PBEsol predicts that Sn4CdS3Se2 in I4mm (on the lattice of Pb4CdS3Se2) has a calculated band gap of 0.0 eV.
PBEsol gives magnesium niobium silicide (MgNb2Si2) in P4/mbm (in the MgMo2Si2 lattice) a calculated band gap of 0.0 eV.
LDA gives Ti6C in P-31m (on the lattice of Ti6N) a calculated band gap of 0.0 eV.
OFR2 gives CaHgC4N4S4 in I-4 a calculated band gap of 2.3 eV.
HSE06 predicts that GaAl2NP2 in P3m1 has a calculated band gap of 0.9 eV.
HSE12 gives intermetallic CaCdGa3 in I-4m2 a calculated band gap of 0.0 eV.
PBEsol predicts that intermetallic AlTaW4 in Cmmm has a calculated band gap of 0.0 eV.
HSE06 gives intermetallic ScPtPdZn in I-4m2 a calculated band gap of 0.0 eV.
HSE06 gives Cs3TaS2Po2 in Fmm2 a calculated band gap of 2.4 eV.
HSE06 predicts that barium lanthanum copper germanide (BaLaCu2Ge2) in P4mm has a calculated band gap of 0.0 eV.
HISS predicts that Rh2Ge in P-62m has a calculated band gap of 0.0 eV.
LDA predicts that silver magnesium gallium sulfide (AgMg2GaS4) in I-42m has a calculated band gap of 2.0 eV.
HSE06 gives In2BP3 in I-4m2 ([001] axis strained uniaxially by -3%) a calculated band gap of 1.0 eV.
r2SCAN predicts that ordered InAs0.4Sb0.6 in R3m ((11-20) biaxial strain, ε = +1.5%) has a calculated band gap of 0.0 eV. When unstrained InAs0.4Sb0.6 (alloy, F-43m) is measured, the optical gap is 0.1 eV (298 K, approximate composition of gap minimum; may be raised by Moss-Burstein shift, optical absorption).
r2SCAN gives lead cadmium tin selenide (PbCdSn2Se4) in P2/m (biaxially strained by +1.6% in the (001) plane, cell otherwise fixed) a calculated band gap of 0.0 eV.
HSE06 gives BaAuGe2 in R-3m a calculated band gap of 0.0 eV.
HSE03 predicts that ordered Hf0.25Zr0.75VSn in Amm2 has a calculated band gap of 0.0 eV.
GW (G0W0 from HSE06) gives CsRbHOCl in P1 ((001) biaxial strain, ε = -0.75%) a calculated band gap of 6.0 eV.
r²SCAN+D3(BJ)+SOC gives mercury tin arsenide (HgSnAs2) in I-42d (remark: doubtful: so small a gap may close between the k-points) a calculated band gap of 0.0 eV.
HSE06+D3(BJ) gives PtCl2Br2 in P2/m (remark: doubtful) a calculated band gap of 1.6 eV.
HSE06 gives intermetallic ZrMoAl6 in P4/mmm a calculated band gap of 0.0 eV.
r2SCAN gives CuAl2-type Zr2Fe a calculated band gap of 0.0 eV. In experiments on it, the band gap is 0 eV (a metal, no gap).
HSEsol predicts that ordered Ge0.5Si0.5O2 in Cmmm (P = 4 GPa) has a calculated band gap of 5.4 eV.
r²SCAN+D3(BJ) gives ordered In0.5Ga0.5Se0.5Te0.5 in P3m1 ((0001) biaxial strain, ε = -0.5%) a calculated band gap of 0.6 eV.